r²SCAN+SOC gives MgV2O4 in P3m1, #156 an average DOS within approximately ±0.4 eV of the Fermi level of 0.387 states/eV per atom, a largest on-site spin moment of 1.930 μB and a maximum absolute local orbital moment of 0.038 μB. Experiment gives MgV2O4 (tetragonally distorted spinel, I-4m2) an ordered moment of 0.47 μB (for V, neutron diffraction).
rMS-RPBEl gives a neutral Xe interstitial defect in W2N in P6_3/mmc, #194 (simulation box of 24 atoms) an average DOS within approximately ±0.4 eV of the Fermi level of 0.388 states/eV per atom.
HSE06 predicts that LaIr2Al3 in Cmcm, #63 has an average DOS within approximately ±0.4 eV of the Fermi level of 0.377 states/eV per atom.
HSE06 gives Y on the Sr site (9-fold site) in Sr4Nb3O10 in I4/mmm, #139 (1 out of 8) an average DOS within approximately ±0.4 eV of the Fermi level of 0.228 states/eV per atom.